DFT results

In2AlN3 (P-3m1) was studied in PET-OMAD-S+D3(BJ) (machine-learned potential), where its volume equals 11 Å³/atom.
Within PET-OMAD-S (machine-learned potential), wurtzite cadmium sulfide (P = 3 GPa) (remark: without LO-TO splitting) is found to have a top optical phonon of 317 cm-1. In the lab, CdS (F-43m) shows a highest zone-centre phonon of 246 cm⁻¹ (film, 4.1 nm, 100 K, in situ resonant Raman).
Within PET-OMat-S (machine-learned potential), TaW2 (P-3m1, no. 164) is found to have an energy of formation of -0.1 eV/atom.
C54 titanium disilicide (Fddd, no. 70) was studied in PBEsol, where its lattice constant a equals 4.758 Å, its lattice constant b equals 8.177 Å, its lattice constant c equals 8.507 Å, its density equals 4.176 g/cm³, its mean distance to the nearest neighbour equals 2.524 Å and its shortest distance from Ti to its first shell of neighbours equals 2.537 Å. Experimentally, it has a = 4.8, b = 8.27, c = 8.55 Å (quoted from Rosenkranz and Frommeyer, on the paper's own axes) and a density of 4.07 g/cm³.
LaRuSi (P6_3/mmc, no. 194) was studied in PBEsol, where its resistivity times mean free path, ρλ (along c) equals 14.41 10⁻¹⁶ Ω m².
bcc sodium (P = 2 GPa) was studied in PW91, where its density of states within about 0.2 eV of the Fermi level equals 0.415 states/eV per atom, its mean Fermi velocity equals 11.10 10⁵ m/s, its Drude plasma energy (mean over directions) equals 6.552 eV and its resistivity times mean free path, ρλ (mean over directions) equals 12.37 10⁻¹⁶ Ω m². As measured, Na (Im-3m) at ambient pressure has a plasma energy of 5.91 eV (from optical plasma edge, core polarisation neglected).
Within AM05, NbTaN2 (P-3m1) (on the lattice of HfTaN2) is found to have a density of states within about 0.2 eV of the Fermi level of 0.345 states/eV per atom and a mean Fermi velocity of 3.917 10⁵ m/s.
Within HSE06@PBE, barium nitride hydride (Ba2NH) (R-3m, no. 166) (-0.5% (0001) biaxial strain) is found to have a computed smallest direct gap of 2.326 eV.
Within PBEsol, LuInO3 (R-3c, no. 167) is found to have an energy of formation of -2.5 eV/atom.
GaBP2 (P3m1, no. 156) (under biaxial strain of +3% in the (0001) plane, other dimensions fixed) was studied in MACE-MPA-0+D3(BJ) (machine-learned potential), where its energy relative to the unstrained cell equals 16.18 meV/atom and its mean in-plane stress, positive in tension equals 5.359 GPa.
SrCd (Pm-3m, no. 221) ([001]–[110] shear strain: +1.12%) was studied in SevenNet-0 (machine-learned potential), where its energy relative to the unstrained cell equals 0.150 meV/atom and its shear stress equals 0.126 GPa.
Within GFN1-xTB (tight binding), ordered AlP0.5As0.5 (P3m1, no. 156) (under biaxial strain of +3.6% in the (0001) plane, other dimensions fixed) is found to have an energy relative to the unstrained cell of 26.07 meV/atom and a mean in-plane stress, positive in tension of 4.905 GPa.